C6H7ClN2O3 (P21/c): calculated and measured properties

Volume: calculated: r2SCAN+rVV10 9.87 Å³/atom | expt.: 10.57 Å³/atom (150 K, diffraction)